We ran PBE+D3(BJ) on In2Ga2S3Se (space group Pm) and found that its mean electron mass is 0.25 m_e.
When the Co2AlSi2(0001) surface (space group P-3m1) (18.5-Å-thick slab) is calculated with PBE, the work function is 4.91 eV.
When the (010) surface plane of diaspore (HAlO2) (space group Pnma) (7.1-Å-thick slab) is calculated with HSE06@PBE, the ionization energy is 7.90 eV.
We ran PBE on the CsCl-type muriate of potash(110) surface (13.6-Å-thick slab) and found that its theoretical smallest direct gap is 4.233 eV. Experimentally, bulk KCl (Fm-3m) has an optical gap of 7.8 eV (lowest absorption peak).
When a sheet of WMo2S6 (space group Cm) (1 layer) is calculated with PBE+D3(BJ), the electron affinity is 4.06 eV.
When a neutral niobium vacancy (VNb) in TaNbC (space group P3m1) (27 atoms/cell) is calculated with PBE, the density of states within about 0.4 eV of the Fermi level is 0.452 states/eV per atom.
When a neutral titanium-on-tantalum antisite (TiTa) in TaTi3Si4 (space group Pmmm) (32-atom simulation cell, with respect to the elemental phases) is calculated with PET-OMat-S (machine-learned potential), the defect formation energy is -0.61 eV.
We ran PBEsol on a germanium atom occupying an arsenic lattice site (GeAs) (next to 4 Ga) in ordered Ga0.75Al0.25As (space group Amm2) (6.25% Ge-doped) and found that its lattice constant a is 3.998 Å, its lattice constant b is 8.066 Å, its lattice constant c is 11.43 Å, its mean distance from the doped site to its 4 nearest neighbours is 2.448 Å and its change in volume per atom is 0.136 %.
We ran BLYP on a nitrogen atom occupying an oxygen lattice site (NO) in anatase titania ((001)-oriented, in-plane biaxial strain of +2.4%, 1 of 20 sites doped) and found that its net spin moment of the cell is 1 μB and its largest spin moment on one atom is 0.716 μB.
When nickel diarsenide (space group Fm-3m) is calculated with PET-OMat-S (machine-learned potential), the volume is 17.0 Å³/atom. As measured, NiAs2 (Pnnm) has a volume of 16.29 Å³/atom (diffraction).
When a (010) film of HfZrSi2 (about 11 Å thick (on the ordered crystal's own axes)) is calculated with r2SCAN, the density of states within about 0.2 eV of the Fermi level is 0.599 states/eV per atom.
We ran PBE+D3 on a freestanding sheet of ordered InSe0.5S0.5 (space group Cm) (thickness 1 layer) and found that its theoretical smallest direct gap is 1.811 eV.
We ran HSE06@PBE on the (11-20) surface of K2ClBr (space group R-3m) (6.8 Å film) and found that its electron affinity is 1.42 eV.
We ran MACE-MPA-0 (machine-learned potential) on a neutral Ba vacancy (site 1 of 3) in Ba5SrO6 (space group C2/m) (24-atom cell, from the pure elements) and found that its defect formation energy is 5.34 eV.
We ran HSEsol on the indium(III) phosphide(110) surface (12.5-Å-thick slab) and found that its ionization energy is 5.66 eV. In experiments on it, the ionisation energy is 5.68 eV (single crystal, (110) face, photoelectric threshold).
When a fluorine atom occupying an oxygen lattice site (FO) (site 1 of 4) in ordered Zr0.25Ti0.75O2 (space group P2/m) (1-in-16 replacement) is calculated with LDA+U, the net spin moment of the cell is 1 μB and the largest spin moment on one atom is 0.292 μB.